First-principles data

EuOs4Al2Si2 (space group I4/mmm, tetragonal)
functional: r2SCAN
V/N: 15.6 Å³ per atom

RaZnTe2 (space group Cmc21, orthorhombic)
functional: r2SCAN
V/N: 36.4 Å³ per atom

osmium monoboride (OsB) (space group I4/mmm, tetragonal)
functional: r2SCAN
V/N: 12.1 Å³ per atom

As3SeCl (space group P31m, trigonal)
functional: r²SCAN+rVV10
V/N: 27.3 Å³ per atom

cobalt metavanadate (CoV2O6) (space group C2, monoclinic)
functional: r²SCAN+U
V/N: 16.6 Å³ per atom
experiment: CoV2O6 (P-1): volume 11.04 Å³/atom (diffraction)

ScNbN2 (space group R-3m, rhombohedral)
functional: r2SCAN
V/N: 10.9 Å³ per atom

LiMoO3 (space group R3c, rhombohedral)
functional: r2SCAN
V/N: 10.2 Å³ per atom

Co2Ni (space group Pnma, orthorhombic)
functional: r2SCAN
V/N: 10.6 Å³ per atom

ZnMnCl4 (space group Fdd2)
functional: r²SCAN+U+rVV10
V/N: 21.2 Å³ per atom

EuCu2Si2 (space group I4/mmm, tetragonal)
functional: r2SCAN
V/N: 16.4 Å³ per atom

Hf2TiB6 (space group P63/mmc, hexagonal)
functional: r2SCAN
V/N: 9.5 Å³ per atom

Ti2MnGa (space group P4/mmm, tetragonal)
functional: r2SCAN
V/N: 14.2 Å³ per atom

Cs2CdTl7 (space group P4mm, tetragonal)
functional: r2SCAN
V/N: 36.2 Å³ per atom

YMgSi (space group Pnma)
functional: r2SCAN
V/N: 21.6 Å³ per atom

Tl2MnCr2O6 (space group C2/c, monoclinic)
functional: r²SCAN+rVV10
V/N: 15.0 Å³ per atom

PTeO4F (space group Cc, monoclinic)
functional: r2SCAN
V/N: 14.9 Å³ per atom

MoSi2N4 (space group P63/mmc, hexagonal)
functional: r²SCAN+rVV10
V/N: 10.2 Å³ per atom

CsFeZnP2 (space group P21/c, monoclinic)
functional: r²SCAN+rVV10
V/N: 22.8 Å³ per atom

ScTaFeSi2 (space group C2/m, monoclinic)
functional: r2SCAN
V/N: 14.8 Å³ per atom

Cs3Mo2Br9 (space group R3m, rhombohedral)
functional: r²SCAN+rVV10
V/N: 32.6 Å³ per atom
experiment: Cs3Mo2Br9 (P63/mmc): volume 33.18 Å³/atom (diffraction)

Ba2MnTcO6 (space group R-3m, rhombohedral)
functional: r²SCAN+U
V/N: 12.9 Å³ per atom

LiMnF3 (space group Fddd)
functional: r2SCAN
V/N: 12.2 Å³ per atom

NiMnFe2O6 (space group R3, rhombohedral)
functional: r²SCAN+U
V/N: 9.8 Å³ per atom

SrHf(BO3)2 (space group R-3, rhombohedral)
functional: PBE
V/N: 12.5 Å³ per atom